When a neutral vacancy on the Ga sublattice (V$_{\mathrm{Ga}}$) (site 2 of 6) in ordered GaAs$_{0.375}$Sb$_{0.625}$ (space group Amm2) (vs. pure elements, 32 atoms/cell) is calculated with HSE06 (remark: doubtful: it includes the strain energy of another functional's geometry), the ΔE$_{f}$ is 3.22 eV.
When I substituting for Se (I$_{\mathrm{Se}}$) (site 3 of 4) in 6R-TaSe$_{2}$ (site fraction 1/16) is calculated with r2SCAN+D3(BJ), the density of states within about 0.4 eV of the Fermi energy is 0.433 states/eV per atom.
We ran MACE-MPA-0 (machine-learned potential) on HfZr$_{3}$P$_{3}$O (space group Immm) and found that its mean atomic volume is 16.8 Å^3/atom.
We ran LDA on a (0001) slab of VSn$_{2}$ (space group P6$_{4}$22) (film thickness 4.9 Å) (remark: doubtful: it includes the strain energy of another functional's geometry) and found that its E$_{surf}$ is 1.14 J m-2.
We ran r²SCAN on Mo substituting for Si (Mo$_{\mathrm{Si}}$) (site 3 of 3) in 6H-SiC (site fraction 1/24) and found that its total spin magnetic moment of the cell is 2 μ_B.
We ran N12 on C substituting for O (C$_{\mathrm{O}}$) (site 1 of 4) in CaGa$_{4}$O$_{7}$ (space group C2/c) (site fraction 1/14) and found that its substitutional energy is 7.77 eV.
When the (11-20) surface of ZnHfN2 (space group P3m1) (6.5 Å film) is calculated with HSE12 (remark: doubtful: it includes the strain energy of another functional's geometry), the E$_{surf}$ is 1.63 J m-2.
When a (100) slab of HgZn$_{2}$S$_{2}$Te (space group Imm2) (film thickness 4.0 Å) is calculated with HSE06, the EA is 3.26 eV.
We ran DD-RSH-CAM on Mn$_{2}$SCl$_{2}$ (space group C2/m) and found that its computed largest spacing between adjacent energy levels near the Fermi level is 5.164 eV, its computed HOMO-LUMO energy gap ΔE$_{HL}$ is 5.164 eV and its max. atomic spin moment m$_{s}$ is 4.646 μ_B.
When B substituting for C (next to 6 Nb) in TiNb5C2N4 (space group P1) (1 in 8) is calculated with HSE06 (remark: doubtful: it includes the strain energy of another functional's geometry), the substitutional energy is 0.16 eV.
We ran HSE06+D3 on a 2D sheet of ordered HfS$_{0.5}$Se$_{1.5}$ (space group Pmn2$_{1}$) (1L) and found that its EA is 4.86 eV.
We ran LDA on the (101) surface of Ti4GeSi (space group P4/mcc) (5.8 Å film) and found that its work function φ is 3.71 eV.
When a neutral vacancy on the Te sublattice (V$_{\mathrm{Te}}$) (3-fold site) in InBi$_{2}$Te$_{4}$ (space group R$\bar{3}$m) (supercell of 28 atoms) is calculated with HSE06+D3(BJ), the density of states within about 0.4 eV of the Fermi energy is 0.283 states/eV per atom.
When a neutral vacancy on the Al sublattice (V$_{\mathrm{Al}}$) (site 2 of 2) in In$_{3}$AlNP$_{3}$ (space group R3m) (supercell of 48 atoms) is calculated with HSE06, the computed HOMO-LUMO energy gap ΔE$_{HL}$ is 0.000 eV.
We ran TASK on the (110) surface of Mg2C (space group Fm-3m) (11.5 Å film) and found that its ionization potential is 3.73 eV.
We ran MACE-MPA-0 (machine-learned potential) on α-quartz GeO$_{2}$ and found that its polycrystalline shear modulus in the Voigt-Reuss-Hill approximation is 25.97 GPa, its aggregate Young's modulus Y (VRH) is 64.37 GPa, its elastic stiffness coefficient c$_{11}$ is 62.56 GPa, its elastic stiffness coefficient c$_{12}$ is 23.10 GPa, its elastic stiffness coefficient c$_{13}$ is 26.73 GPa and its elastic stiffness coefficient c$_{33}$ is 102.5 GPa. Experiment gives it a C11 of 68.1 GPa (single crystal, Brillouin scattering), a C12 of 22 GPa (single crystal, Brillouin scattering), a C13 of 32 GPa (single crystal, Brillouin scattering) and a C33 of 118 GPa (single crystal, Brillouin scattering). Experiment gives GeO2 (amorphous) a Young's modulus of 43.1 GPa. Experiment gives GeO2 (rutile, P42/mnm) a shear modulus of 150.9 GPa (293 K, Hill average of single-crystal elastic constants, ultrasonic pulse).